Calculated properties

According to MACE-MPA-0 (machine-learned potential), tetragonal AgCuAl (space group I4mm) has a shear modulus (Hill average) of 22.49 GPa, a Young's modulus (Hill average) of 62.71 GPa, an elastic constant C11 of 99.11 GPa, an elastic constant C12 of 96.22 GPa, an elastic constant C13 of 94.20 GPa and an elastic constant C33 of 128.7 GPa.

At the PET-OMat-S+D3(BJ) (machine-learned potential) level, trigonal ordered CdS₀.₅Te₀.₅ (space group P3m1) shows a shear modulus (Hill average) of 11.89 GPa, a Young's modulus (Hill average) of 32.90 GPa, an elastic constant C11 of 65.02 GPa, an elastic constant C12 of 40.86 GPa, an elastic constant C13 of 34.01 GPa and an elastic constant C33 of 75.13 GPa.

At the PET-OMat-S (machine-learned potential) level, Ag2Bi2SeS3 (space group R-3m) shows a shear modulus (Hill average) of 14.56 GPa, a Young's modulus (Hill average) of 40.25 GPa, an elastic constant C11 of 90.39 GPa, an elastic constant C12 of 48.53 GPa, an elastic constant C13 of 43.51 GPa and an elastic constant C33 of 66.91 GPa.

According to PET-MAD-S 1.6 (machine-learned potential), tetragonal Zn₃F₂Br₄ (space group I4/mmm) has a shear modulus (Hill average) of 14.46 GPa, a Young's modulus (Hill average) of 38.60 GPa, an elastic constant C11 of 52.05 GPa, an elastic constant C12 of 28.08 GPa, an elastic constant C13 of 19.47 GPa and an elastic constant C33 of 129.9 GPa.

According to GGA-PBE, monoclinic Li₂ScBiS₄ (space group C2/m) has a shear modulus (Hill average) of 25.21 GPa, a Young's modulus (Hill average) of 63.37 GPa, a Poisson's ratio (Hill average) of 0.257, a longitudinal speed of sound in a polycrystal of 4.333 km/s and a transverse speed of sound in a polycrystal of 2.478 km/s.

According to PET-OMat-S (machine-learned potential), trigonal SrCdAlSi₂ (space group P3m1) has a shear modulus (Hill average) of 16.26 GPa, a Young's modulus (Hill average) of 43.60 GPa, an elastic constant C11 of 70.61 GPa, an elastic constant C12 of 31.34 GPa, an elastic constant C13 of 37.00 GPa and an elastic constant C33 of 58.29 GPa.

At the MACE-MPA-0 (machine-learned potential) level, triclinic HfSnGeSiO₈ (space group P1̄) shows a shear modulus (Hill average) of 115.4 GPa, a Young's modulus (Hill average) of 292.9 GPa, a highest zone-centre vibration of the computed cell of 803.0 cm⁻¹, an energy of mixing from Sn2GeSiO8 and Hf2GeSiO8 in the C2/m structure of 5.053 meV/atom, a Poisson's ratio (Hill average) of 0.269 and a longitudinal speed of sound in a polycrystal of 7.310 km/s.

According to PET-OMat-S (machine-learned potential), orthorhombic Hf₂V₂TiN₅ (space group Immm) has a shear modulus (Hill average) of 134.7 GPa, a Young's modulus (Hill average) of 340.0 GPa, a highest zone-centre vibration of the computed cell of 588.5 cm⁻¹, a Poisson's ratio (Hill average) of 0.263, a longitudinal speed of sound in a polycrystal of 6.706 km/s and a transverse speed of sound in a polycrystal of 3.805 km/s.

At the PET-OMat-S (machine-learned potential) level, Ta2WNb2MoC3N3 (space group Cm) shows a shear modulus (Hill average) of 162.5 GPa, a Young's modulus (Hill average) of 416.9 GPa, a highest zone-centre vibration of the computed cell of 703.6 cm⁻¹, an energy of mixing from Ta2WNb3C3N3 and Ta2WMo3C3N3 in the P31m structure of -6.241 meV/atom, a Poisson's ratio (Hill average) of 0.282 and a longitudinal speed of sound in a polycrystal of 6.775 km/s.

At the GGA-PBEsol level, cubic ordered Mg₀.₂₅Cd₀.₇₅O (space group Pm3̄m) shows a shear modulus (Hill average) of 58.26 GPa, a Young's modulus (Hill average) of 154.5 GPa, a Poisson's ratio (Hill average) of 0.326, a longitudinal speed of sound in a polycrystal of 5.627 km/s, a transverse speed of sound in a polycrystal of 2.857 km/s and an elastic Debye temperature of 412.2 K.

According to GGA-PBE, orthorhombic ordered Ga₀.₈Al₀.₂As₀.₈Sb₀.₂ (space group Imm2) has a shear modulus (Hill average) of 37.28 GPa and a Young's modulus (Hill average) of 92.12 GPa.

At the GGA-PBE level, rock-salt BaO (space group Fm-3m) shows a shear modulus (Hill average) of 35.25 GPa, a Young's modulus (Hill average) of 90.40 GPa, an elastic constant C11 of 115.5 GPa, an elastic constant C12 of 46.04 GPa, an elastic constant C44 of 35.59 GPa and a Poisson's ratio (Hill average) of 0.282. When it is measured, the shear modulus is 36.7 GPa, the C11 is 121 GPa (rocksalt), the C12 is 50 GPa (experimental value quoted from Madelung's handbook), the C44 is 34 GPa (NaCl structure) and the Poisson's ratio is 0.297 (rock salt, 298 K, adiabatic, Hill average of single-crystal constants, ultrasonic pulse).

At the PET-OMat-S (machine-learned potential) level, rhombohedral Hf₂Zr₂CN₃ (space group R3m) shows a shear modulus (Hill average) of 144.4 GPa, a Young's modulus (Hill average) of 359.8 GPa, an elastic constant C11 of 425.2 GPa, an elastic constant C12 of 134.9 GPa, an elastic constant C13 of 151.6 GPa and an elastic constant C33 of 393.9 GPa.

At the PET-OMat-S (machine-learned potential) level, trigonal Fe₆Sn₃SiGe₂ (space group P3m1) shows a shear modulus (Hill average) of 58.81 GPa, a Young's modulus (Hill average) of 149.0 GPa, a highest zone-centre vibration of the computed cell of 324.1 cm⁻¹ and an energy of mixing from Fe2SnGe and Fe2SnSi in the P-6m2 structure of -5.153 meV/atom.

According to SevenNet-0 (machine-learned potential), orthorhombic HfZrS₃O (space group Amm2) has a shear modulus (Hill average) of 40.55 GPa, a Young's modulus (Hill average) of 106.7 GPa, a highest zone-centre vibration of the computed cell of 484.6 cm⁻¹, a Poisson's ratio (Hill average) of 0.316, a longitudinal speed of sound in a polycrystal of 5.314 km/s and a transverse speed of sound in a polycrystal of 2.759 km/s.

According to GGA-PBEsol, orthorhombic In₃PAs₂ (space group C222₁) has a shear modulus (Hill average) of 28.11 GPa, a Young's modulus (Hill average) of 72.90 GPa, a Poisson's ratio (Hill average) of 0.296, a Vickers hardness (empirical estimate) of 4.245 GPa, a longitudinal speed of sound in a polycrystal of 4.257 km/s and a transverse speed of sound in a polycrystal of 2.290 km/s.

According to MACE-MPA-0 (machine-learned potential), AlIn2P2As (space group Cm) has a shear modulus (Hill average) of 30.21 GPa, a Young's modulus (Hill average) of 79.44 GPa, a highest zone-centre vibration of the computed cell of 399.7 cm⁻¹ and an energy of mixing from In3P2As and Al3P2As in the Cm structure of 16.55 meV/atom.

According to MACE-MPA-0 (machine-learned potential), YSc4AlN6 (space group Cm) has a shear modulus (Hill average) of 125.3 GPa, a Young's modulus (Hill average) of 301.5 GPa, a highest zone-centre vibration of the computed cell of 664.2 cm⁻¹, an energy of mixing from YSc5N6 and YAl5N6 in the C2/m structure of 48.66 meV/atom, a Poisson's ratio (Hill average) of 0.203 and a longitudinal speed of sound in a polycrystal of 8.644 km/s.

According to GGA-PBEsol, cubic ordered Zn₀.₇₅Hg₀.₂₅Te (space group P4̄3m) has a shear modulus (Hill average) of 20.61 GPa, a Young's modulus (Hill average) of 53.91 GPa, an energy of mixing from HgTe and ZnTe in the F-43m structure of 10.35 meV/atom, a Poisson's ratio (Hill average) of 0.308, a longitudinal speed of sound in a polycrystal of 3.410 km/s and a transverse speed of sound in a polycrystal of 1.797 km/s.

At the PET-OMat-S+D3(BJ) (machine-learned potential) level, rhombohedral BiSbSTe₂ (space group R3m) shows a shear modulus (Hill average) of 16.87 GPa, a Young's modulus (Hill average) of 44.24 GPa, an elastic constant C11 of 67.10 GPa, an elastic constant C12 of 27.74 GPa, an elastic constant C13 of 29.03 GPa and an elastic constant C33 of 49.22 GPa.

At the PET-OMAD-S+D3(BJ) (machine-learned potential) level, WMoS2Se2 (space group Pm) shows a shear modulus (Hill average) of 49.38 GPa, a Young's modulus (Hill average) of 121.8 GPa and a Poisson's ratio (Hill average) of 0.233.

According to SevenNet-l3i5 (machine-learned potential), tetragonal ordered Ba₀.₅Sr₀.₅LaCuBO₅ (space group P4) has a shear modulus (Hill average) of 36.04 GPa, a Young's modulus (Hill average) of 96.71 GPa, a highest zone-centre vibration of the computed cell of 1197 cm⁻¹, an energy of mixing from BaLaCuBO5 and SrLaCuBO5 in the P4bm structure of 0.772 meV/atom, a Poisson's ratio (Hill average) of 0.342 and a longitudinal speed of sound in a polycrystal of 5.120 km/s.

According to MACE-MPA-0 (machine-learned potential), rhombohedral CdInAlO₄ (space group R3m) has a shear modulus (Hill average) of 42.13 GPa, a Young's modulus (Hill average) of 115.2 GPa, an elastic constant C11 of 198.5 GPa, an elastic constant C12 of 103.5 GPa, an elastic constant C13 of 107.8 GPa and an elastic constant C33 of 273.0 GPa.

According to MACE-MPA-0 (machine-learned potential), orthorhombic CuAgO (space group Cmme) has a shear modulus (Hill average) of 3.98 GPa, a Young's modulus (Hill average) of 11.72 GPa, a Poisson's ratio (Hill average) of 0.472, a longitudinal speed of sound in a polycrystal of 3.390 km/s, a transverse speed of sound in a polycrystal of 0.778 km/s and an elastic Debye temperature of 105.5 K.

According to PET-OMat-S (machine-learned potential), monoclinic ordered Si₁.₅Ge₀.₅C (space group Pm) has a shear modulus (Hill average) of 91.18 GPa, a Young's modulus (Hill average) of 222.9 GPa, a highest zone-centre vibration of the computed cell of 698.6 cm⁻¹ and an energy of mixing from SiGe and SiC in the Pm structure of 13.01 meV/atom.

At the PET-OMat-S+D3(BJ) (machine-learned potential) level, monoclinic ordered Sn₀.₅Ge₀.₅S₂ (space group P2/m) shows a shear modulus (Hill average) of 22.02 GPa, a Young's modulus (Hill average) of 55.57 GPa and a Poisson's ratio (Hill average) of 0.262.

According to PET-OMat-S (machine-learned potential), monoclinic Zr₄PtPd₃Ge₄ (space group Pm) has a shear modulus (Hill average) of 71.66 GPa, a Young's modulus (Hill average) of 185.4 GPa and a highest zone-centre vibration of the computed cell of 244.0 cm⁻¹.

At the GFN1-xTB (tight binding) level, SnGe2Si5 (space group Amm2) shows a shear modulus (Hill average) of 33.27 GPa, a Young's modulus (Hill average) of 87.41 GPa, an energy of mixing from Ge3Si5 and Sn3Si5 in the Amm2 structure of -28.07 meV/atom, a Poisson's ratio (Hill average) of 0.314, a Vickers hardness (empirical estimate) of 5.024 GPa and a longitudinal speed of sound in a polycrystal of 5.869 km/s.

According to EAM (force field), monoclinic TaWMo₃ (space group Cm) has a shear modulus (Hill average) of 117.0 GPa, a Young's modulus (Hill average) of 305.7 GPa, a Poisson's ratio (Hill average) of 0.306, a longitudinal speed of sound in a polycrystal of 5.580 km/s, a transverse speed of sound in a polycrystal of 2.947 km/s and an elastic Debye temperature of 388.6 K.

According to GGA-PBEsol, NaLi2Sc3N3Cl3 (space group Cm) has a shear modulus (Hill average) of 36.40 GPa, a Young's modulus (Hill average) of 91.72 GPa, a highest zone-centre vibration of the computed cell of 576.7 cm⁻¹, an energy of mixing from NaScNCl and LiScNCl in the R3m structure of 5.575 meV/atom, a Poisson's ratio (Hill average) of 0.260 and a longitudinal speed of sound in a polycrystal of 6.096 km/s.

According to GFN1-xTB (tight binding), cubic ordered Sn₀.₅Ge₀.₅ (space group F4̄3m) has a shear modulus (Hill average) of 22.33 GPa, a Young's modulus (Hill average) of 60.11 GPa, an energy of mixing from Ge and Sn in the Fd-3m structure of -189.8 meV/atom, a Poisson's ratio (Hill average) of 0.346, a longitudinal speed of sound in a polycrystal of 4.107 km/s and a transverse speed of sound in a polycrystal of 1.994 km/s.

At the GGA-PBE level, In2GaAlSb4 (space group Cm) (remark: doubtful) shows a shear modulus (Hill average) of 22.27 GPa, a Young's modulus (Hill average) of 56.65 GPa, a Poisson's ratio (Hill average) of 0.272, a Vickers hardness (empirical estimate) of 3.363 GPa, a longitudinal speed of sound in a polycrystal of 3.737 km/s and a transverse speed of sound in a polycrystal of 2.092 km/s.